CrB-type manganese monoboride, +1% biaxial strain in the (001) plane
functional: PET-OMat-S (machine-learned potential)
volume: 8.4 Å³/atom
experiment: unstrained MnB (Pnma): volume 8.58 Å³/atom (diffraction)

TaW3Se8 [Pmm2], +1.6% biaxial strain in the (010) plane
functional: r2SCAN+D3(BJ)
longest distance from W to its first shell of neighbours: 2.551 Å
strain normal to the (010) plane: -0.631 %

hexagonal lithium iodate, -1% uniaxial strain along [0001]
functional: DFT (PBEsol)
mean transverse strain: 0.108 %

AlNi2 [I4/mmm]
functional: LAK
density of states within about 0.2 eV of the Fermi level: 0.655 states/eV per atom
mean Fermi velocity: 3.852 10⁵ m/s

ZnLa3N [P4/mmm]
functional: DFT (PBEsol)
bulk modulus: 62 GPa

Mo2As3 [C2/m], -0.8% biaxial strain in the (001) plane
functional: DFT (r2SCAN)
volume: 17.2 Å³/atom

FeZr2Hf4As2 [Amm2], -3% uniaxial strain along [010], other dimensions held
functional: HSE12
computed band gap: 0.00 eV

PdNi3La4O10 [P-1]
functional: PET-OMat-S (machine-learned potential)
shear modulus (Hill average): 43.69 GPa
Young's modulus (Hill average): 117.3 GPa
Poisson's ratio (Hill average): 0.342
longitudinal speed of sound in a polycrystal: 5.162 km/s
transverse speed of sound in a polycrystal: 2.528 km/s
elastic Debye temperature: 355.3 K

Nb2TaN3 [Immm]
functional: SevenNet-l3i5 (machine-learned potential)
volume: 11.0 Å³/atom

TiS2 (titanium disulfide) [P6_3mc]
functional: rev-vdW-DF2
bulk modulus: 39 GPa
experiment: TiS2 (P-3m1): bulk modulus 45.9 GPa

PtGa2SrO6 [R-3]
functional: DFT (PBEsol)
bulk modulus: 113 GPa

GaInNi6N [P4/nmm]
functional: PBEsol+DMFT
largest lasting moment of a d shell in the paramagnet: 0.075 μB
largest instantaneous moment of a d shell: 1.044 μB
mass enhancement of the quasiparticles: 1.436

TaRuCoAl [Pmmm]
functional: RPA@PBEsol
remark: doubtful: it includes the strain energy of another functional's geometry
formation energy: -0.43 eV/atom

HfZrPt2AlBi [I-4], +1% uniaxial strain along [001]
functional: DFT (r2SCAN)
computed smallest direct gap: 1.034 eV

gamma-indium monoselenide [R3m], +1.2% biaxial strain in the (10-10) plane
functional: MACE-MPA-0+D3(BJ) (machine-learned potential)
volume: 30.7 Å³/atom

GaIn2SbAs4 [I-42m]
functional: DFT (PBEsol)
volume: 27.9 Å³/atom

GaNiHf [P-62m]
functional: DFT (r2SCAN)
lattice constant a: 6.816 Å
lattice constant c: 3.375 Å
density: 11.26 g/cm³
mean distance to the nearest neighbour: 2.549 Å
shortest distance from Ni to its first shell of neighbours: 2.450 Å
longest distance from Ni to its first shell of neighbours: 2.741 Å

ZnCuO2 [Pmmn]
functional: DFT (PBEsol)
volume: 9.5 Å³/atom

Al4Cu4Se7S [Imm2]
functional: PET-MAD-S 1.6 (machine-learned potential)
formation energy: -0.77 eV/atom

Ni7LaO12 [Im-3], at 3 GPa
functional: DFT (PBEsol)
magnetic moment: 0.19 μB/atom

V2Ag3LiK2O8 [P-4]
functional: evGW0@PBEsol
computed smallest direct gap: 3.504 eV

RuRbCs2F6 [I4/m]
functional: DFT (PBEsol)
magnetic moment: 0.10 μB/atom

Sc3CuAu [P2/m]
functional: DFT (PBEsol)
elastic Debye temperature: 276.8 K

Al8Au2PdZnY4 [Cm], -3% uniaxial strain along [001]
functional: PET-OMat-S (machine-learned potential)
energy relative to the unstrained cell: 7.842 meV/atom
uniaxial stress, positive in tension: -4.323 GPa